DFT results

1. β-cristobalite silica (space group I4̄2d, no. 122), +3% uniaxial strain along [100]: HSE06 hybrid DFT computed smallest direct gap 7.413 eV; vs experiment: unstrained SiO2 (P42/mnm): optical gap 8.75 eV (single crystal, 290 K, optical absorption threshold)
2. B3 beryllium selenide: DFT-LDA computed smallest direct gap 3.990 eV; vs experiment: smallest direct gap 5.5 eV (zincblende, direct gap at zone centre)
3. GaAl₃BAs₅ (space group R3m, no. 160), -2.25% biaxial strain in the (0001) plane, other dimensions held: RS-DDH computed smallest direct gap 0.938 eV
4. Sr₂Ca₂Bi₂S (space group I4/mmm, no. 139), -4.5% uniaxial strain along [001]: GW (G0W0 from HSE06) computed smallest direct gap 1.229 eV
5. CuAu-ordered copper indium sulfide, -1% biaxial strain in the (001) plane: HISS computed smallest direct gap 1.851 eV, strain energy per atom 1.192 meV atom⁻¹, avg. in-plane stress (+ = tension) -0.904 GPa; vs experiment: unstrained CuInS2 (chalcopyrite, I-42d): band gap 1.53 eV (single crystal, 300 K, spectroscopic ellipsometry)
6. rhombohedral bismuth ferrite (space group R3c, no. 161), -0.5% uniaxial strain along [0001]: PBEsol+U computed smallest direct gap 2.566 eV
7. PtS₂Cl₆ (space group P1̄, no. 2), at 8 GPa: optB88-vdW computed smallest direct gap 1.636 eV
8. ScSb₂O₄Cl (space group P4/mmm, no. 123): HSE06 hybrid DFT computed smallest direct gap 2.466 eV